1. MoWO₄ in P6̄m2: PET-OMAD-S+D3(BJ) (machine-learned potential) mean atomic volume 11.3 Å^3/atom
2. Bi₂Sb₆SeS₅Te₆ in Pm: PBE+D3(BJ) mean atomic volume 28.1 Å^3/atom
3. ZrCo6Ge6 in P6/mmm: SevenNet-l3i5 (machine-learned potential) mean atomic volume 13.3 Å^3/atom [lab value: volume 13.32 Å³/atom (diffraction)]
4. Hf3ZrO8 in P21: PBEsol mean atomic volume 11.4 Å^3/atom
5. alpha-cesium lead chloride: PET-OMAD-S+D3(BJ) (machine-learned potential) mean atomic volume 34.2 Å^3/atom [lab value: volume 35.22 Å³/atom (diffraction)]
6. CoFe in Pm3̄m: MEAM (force field) mean atomic volume 11.7 Å^3/atom [lab value: volume 11.66 Å³/atom (diffraction)]
7. germanium-II: GFN1-xTB (tight binding) mean atomic volume 19.2 Å^3/atom [lab value: Ge (Fd-3m): volume 22.63 Å³/atom (298 K, diffraction)]
8. SnSiC₂ in P4̄m2: MS2 mean atomic volume 12.9 Å^3/atom
9. PtCuAl₂ in P2₁: PBEsol mean atomic volume 13.9 Å^3/atom
10. normal spinel magnesium gallate: GFN1-xTB (tight binding) mean atomic volume 11.0 Å^3/atom
11. HgZnS₂ in R3m: AM05 mean atomic volume 22.7 Å^3/atom
12. W₂CrMoO₁₂ in P4: LDA mean atomic volume 12.3 Å^3/atom